DFT results

Formula  Space group  Case  experiment  Method  Remark  Result
Nb2RuTe4  C2/m  -  -  r2SCAN meta-GGA  -  cell volume per atom 23.1 Å³/atom
Ge3Si2  Imm2, orthorhombic  P atom occupying a Si lattice site (PSi) (site 2 of 4), substitution level 1/20  -  GGA-PBEsol  -  ΔE_sub 0.48 eV
Ag2Al intermetallic  P4/nmm, tetragonal  (101) slab, 11.1-Å-thick slab  -  r²SCAN+rVV10  -  work function 4.27 eV
Pt2SSe3  -  freestanding sheet  -  HISS+SOC  -  calculated maximum gap around the Fermi energy 2.172 eV; calculated energy gap between occupied and unoccupied states 2.172 eV
SrRhPdP2  I-4m2  (100) surface, 6.2 Å film  -  r²SCAN+rVV10  -  density of states within about 0.2 eV of the Fermi energy 0.497 states/eV per atom
Ti3CN2  Cmcm  -  -  MACE-MPA-0 (machine-learned potential)  -  formation enthalpy -1.53 eV/atom
MoMn2Al intermetallic  Fm-3m, cubic  (110) slab, 6.2-Å-thick slab  -  r2SCAN meta-GGA  doubtful  average nearest-neighbor distance 2.607 angstrom; film thickness measured between the outermost atomic centers 4.464 angstrom; shortest nearest-neighbor distance 2.536 angstrom
Fe2RuIr8 intermetallic  C2/m, monoclinic  -  -  PBEsol+DMFT  not the ground state  largest screened d-shell local moment in the paramagnetic phase 1.247 Bohr magnetons; instantaneous d-shell moment (maximum over sites) 2.176 Bohr magnetons; quasiparticle mass enhancement factor m*/mb 1.697
CuGaS2 (copper gallium sulfide)  Fdd2, orthorhombic  -  CuGaS2 (I-42d): volume = 18.72 Å³/atom (diffraction)  GGA-PBEsol  doubtful: it relaxed to a cell whose proportions differ from the given one's by over 8%  cell volume per atom 18.6 Å³/atom
Ti3MoC3 (titanium molybdenum carbide)  Cmcm, orthorhombic  (001) slab, 6.4-Å-thick slab  -  BEEF-vdW  -  density of states within about 0.2 eV of the Fermi energy 0.402 states/eV per atom
Ba2SrCl6 (barium strontium chloride)  Immm, orthorhombic  -  -  HISS  -  calculated bandgap 7.34 eV
Ga4BP4Sb (11-20)  R3m, rhombohedral  7.6-Å-thick slab  -  HSE06 hybrid DFT  -  calculated direct band gap 1.197 eV
ErPd2Si2  I4/mmm  (100) surface, 4.1 Å film  -  GGA-PBEsol  -  density of states within about 0.2 eV of the Fermi energy 1.928 states/eV per atom; spin polarization near EF -61.48 %; maximum spin magnetic moment on a single atom 2.444 Bohr magnetons
Ti4AuZn intermetallic  P4/mmm, tetragonal  -  -  BLYP  -  density of states within about 0.2 eV of the Fermi energy 0.736 states/eV per atom
CoPt4Ni4 intermetallic  I4/mmm, tetragonal  -  -  LDA (VWN)  -  density of states within about 0.4 eV of the Fermi energy 1.518 states/eV per atom; spin polarization near EF -45.16 %; maximum spin magnetic moment on a single atom 1.746 Bohr magnetons
Hf6AuAs2 (hafnium gold arsenide)  P-62m, hexagonal  (10-10) slab, 19.3-Å-thick slab  -  SOGGA  -  work function 3.93 eV
rock-salt GaTe  Fm-3m, cubic  I atom occupying a Te lattice site (ITe), substitution level 1/16  -  HSE06 hybrid DFT  doubtful  ΔE_sub 0.22 eV
Hf2CSn (11-20)  R3m, rhombohedral  9.9-Å-thick slab  -  GGA-PBEsol  -  surface energy per unit area 2.27 J/m²
SrNb6Sn6 intermetallic  P6/mmm, hexagonal  -  -  r2SCAN meta-GGA  -  unit-cell parameter a 5.819 angstrom; lattice parameter c 9.712 angstrom
MgHf3N (magnesium hafnium nitride)  R-3m, rhombohedral  -  -  SevenNet-0 (machine-learned potential)  -  cell volume per atom 18.4 Å³/atom
Zr2O (zirconium oxide)  P-3m1, trigonal  (11-20) slab, 8.2-Å-thick slab  -  DFT-LDA  doubtful: it includes the strain energy of another functional's geometry  surface energy per unit area 2.04 J/m²
Sc2Cu2Zn intermetallic  P4/mbm, tetragonal  -  -  r2SCAN meta-GGA  -  density of states within about 0.2 eV of the Fermi energy 0.864 states/eV per atom
Ag2TeI6  P-31m, trigonal  freestanding sheet, N = 4 layers  -  PBEsol+D3(BJ)  -  electron affinity χ 4.45 eV
AlB2P2As  Cmc21  neutral B-on-As antisite, 72-atom cell  -  r2SCAN meta-GGA  -  largest host-atom relaxation distance 0.395 angstrom